Measurements on Cs2MnBr4 (Pnma) find a volume of 38.27 Å³/atom (diffraction). HISS gives cesium tetrabromomanganate(II) (space group I4/mmm, No. 139) (remark: not the ground state) a volume of 37.4 A^3/atom.
As measured, unstrained AgF2 (Pbca) has a volume of 13.59 Å³/atom (diffraction). r²SCAN+D3(BJ) gives silver(II) fluoride (space group Cmce, No. 64) (under biaxial strain of +1% in the (010) plane) a volume of 14.0 A^3/atom.
DFT (PBEsol) gives Pt3PdIn2 (space group P4/mmm, No. 123) a volume of 16.4 A^3/atom.
HISS gives LaCoIrAsP (space group C222, No. 21) a volume of 17.4 A^3/atom.
DFT (PBEsol) predicts that Mg3TaS4 (space group Cmmm, No. 65) has a volume of 16.6 A^3/atom.
DFT (r2SCAN) predicts that HfPt6Ag (space group Cmmm, No. 65) (chemically ordered, P4/mmm) has a volume of 15.9 A^3/atom.
PBEsol+D3(BJ) predicts that LaFBr2 (space group P63/mmc) (remark: doubtful: it relaxed to a cell whose proportions differ from the given one's by over 8%) has a volume of 24.3 A^3/atom.
hybrid DFT (HSE06) predicts that Ru3PtAl4 (space group Pmmm, No. 47) has a volume of 13.3 A^3/atom.
LAK gives cadmium silicon phosphide chalcopyrite a volume of 22.0 A^3/atom.
N12 predicts that BaPbAl4Se4Te4 (space group C222, No. 21) has a volume of 30.3 A^3/atom.
HISS+SOC gives Zr3Ti3CoSeS (space group P-6, No. 174) a volume of 16.4 A^3/atom.
hybrid DFT (HSE06) gives Fe6Al2PN (space group C2/m, No. 12) (remark: doubtful) a volume of 12.9 A^3/atom.
In the lab, unstrained Fe3Ga (Pm-3m) shows a volume of 12.45 Å³/atom (diffraction). r²SCAN+rVV10 predicts that L12 Fe3Ga (space group Pm-3m, No. 221) (-1.5% uniaxial strain parallel to [111]) has a volume of 11.8 A^3/atom.
DFT (PBEsol) gives In3Al2B2N7 (space group I4mm, No. 107) a volume of 10.2 A^3/atom.
CHGNet 0.3.0 (machine-learned potential) gives Ba3SrRh2O9 (space group P-3m1) (at 3 GPa) a volume of 15.9 A^3/atom.
DFT (r2SCAN) predicts that Sc2ZrNiCu2Ga3 (space group Amm2) has a volume of 15.9 A^3/atom.